{"formula": "Rb2MnF5Br", "sg": "I4mm", "xc": "r2SCAN", "net spin moment [μ_B/atom]": 0.33}
{"formula": "RePd2", "sg": "Cmcm", "xc": "r2SCAN", "lowest zone-centre optic mode frequency (negative when imaginary) [1/cm]": 114.6}
{"formula": "B4PSb3", "sg": "R3m", "xc": "HSE06", "E_f [eV/atom]": 0.22}
{"formula": "BaCaCd2Ag2", "sg": "P-3m1", "xc": "PBEsol", "bulk modulus B [GPa]": 39}
{"formula": "Mo3RhPt2", "sg": "P4/mmm", "xc": "PBEsol", "remark": "doubtful", "resistivity ρ at 300 K [μΩ·cm]": 19.9}
{"formula": "Ba2CaZnC4O12", "sg": "Pm", "xc": "SevenNet-l3i5+D3(BJ) (machine-learned potential)", "average volume per atom [Å³ per atom]": 12.9}
{"formula": "WCo8", "sg": "I4/mmm", "xc": "HSE06", "net spin moment [μ_B/atom]": 1.67}
{"formula": "ScNi6P4", "sg": "P-6m2", "xc": "r2SCAN", "E_f [eV/atom]": -0.72}
{"formula": "KLi2SbSe3S", "sg": "Cm", "xc": "r2SCAN", "average volume per atom [Å³ per atom]": 26.7}
{"formula": "BaSrN2Cl", "sg": "P-1", "xc": "PET-OMAD-S (machine-learned potential)", "average volume per atom [Å³ per atom]": 20.9}
{"formula": "ZnHgSn2O6", "sg": "R3", "xc": "PBEsol", "elastic Debye temperature θD [K]": 431.0}
{"formula": "In6Bi3Te2Se", "sg": "C2/m", "xc": "GAM", "average DOS within approximately ±0.4 eV of the Fermi level [states/eV per atom]": 0.532}
{"formula": "Sc3TaO", "sg": "Pm-3m", "xc": "PBEsol", "average DOS within approximately ±0.4 eV of the Fermi level [states/eV per atom]": 1.095, "max. Γ phonon freq. (computed cell) [1/cm]": 424.7}
{"formula": "BiSb5WO12", "sg": "P1", "xc": "r2SCAN", "max. Γ phonon freq. (computed cell) [1/cm]": 870.3, "enthalpy of mixing ΔH_mix from the R-3 end members Bi6WO12 and Sb6WO12 [meV per atom]": -0.927}
{"formula": "TaCr2", "sg": "Fd-3m", "case": "+1% uniaxial strain parallel to [111]", "xc": "r2SCAN", "lowest zone-centre optic mode frequency (negative when imaginary) [1/cm]": 151.4}
{"formula": "In2MnZnF6", "sg": "Fm-3m", "xc": "MACE-MPA-0 (machine-learned potential)", "average volume per atom [Å³ per atom]": 15.6}
{"formula": "MgCd2Hg2Se5", "sg": "I-4m2", "xc": "HSE06", "theoretical band gap [eV]": 0.94}
{"formula": "KNaTiWN4", "sg": "I-4", "xc": "r2SCAN", "theoretical band gap [eV]": 2.60}
{"formula": "Be2CdZn2Te5", "sg": "I-4m2", "xc": "r2SCAN+D4", "average volume per atom [Å³ per atom]": 27.0}
{"formula": "SnBiSe3", "sg": "R-3", "xc": "r2SCAN+D3(BJ)", "E_f [eV/atom]": -0.38}
{"formula": "Ag2CdGeSeTe3", "sg": "Cm", "case": "uniaxially strained by +2% along [100], zero transverse strain", "xc": "r2SCAN", "average nearest-neighbor distance ⟨dNN⟩ [Å]": 2.602, "shortest Se–neighbor distance in the first coordination shell [Å]": 2.421, "maximum distance from Se to its first-shell neighbors [Å]": 2.767}
{"formula": "Bi2OS2", "sg": "P4/nmm", "case": "(110) in-plane biaxial strain of +3%", "lab value": "unstrained Bi2OS2 (tetragonal layered, CeOBiS2 type, P4/nmm): band gap = 0.99 eV (powder, diffuse reflectance)", "xc": "PBEsol+D3", "theoretical Eg (direct) [eV]": 0.762}
{"formula": "Pd2RhAl", "sg": "P4/mmm", "xc": "HISS", "theoretical band gap [eV]": 0.00}
{"formula": "In2AlGaB2N6", "sg": "P1", "case": "under an applied pressure of 4.5 GPa", "xc": "r2SCAN", "unit-cell edge length a [Å]": 5.191, "cell length b [Å]": 5.277, "c lattice constant [Å]": 5.518, "density ρ [g/cm³]": 5.508, "average nearest-neighbor distance ⟨dNN⟩ [Å]": 1.625, "shortest Al–neighbor distance in the first coordination shell [Å]": 1.819}
{"formula": "InPtPd2", "sg": "P4/mmm", "xc": "optB88-vdW", "E_f [eV/atom]": -0.39}
{"formula": "In6GaP3As4", "sg": "R3m", "xc": "PBE0", "theoretical band gap [eV]": 1.28}
{"formula": "Mo3Al2GaSb3", "sg": "Fmm2", "xc": "LDA", "remark": "doubtful: it includes the strain energy of another functional's geometry", "E_f [eV/atom]": -0.15}
{"formula": "MnCd3O4", "sg": "Pmmm", "xc": "WC", "remark": "not the ground state", "net spin moment [μ_B/atom]": 0.61}
{"formula": "hexagonal cesium vanadium trichloride", "xc": "r2SCAN", "remark": "not the ground state", "theoretical band gap [eV]": 1.51}
{"formula": "InAlPAs", "sg": "R3m", "case": "(0001) in-plane biaxial strain of +0.5%", "xc": "N12", "average volume per atom [Å³ per atom]": 23.8}
{"formula": "Ti2GeSi3", "sg": "Pmm2", "xc": "BEEF-vdW", "E_f [eV/atom]": -0.31}
{"formula": "ScRhZn3Cd", "sg": "R3m", "xc": "WC", "remark": "doubtful: it includes the strain energy of another functional's geometry", "enthalpy of mixing ΔH_mix from the F-43m end members ScRhZn4 and ScRhCd4 [meV per atom]": 38.60}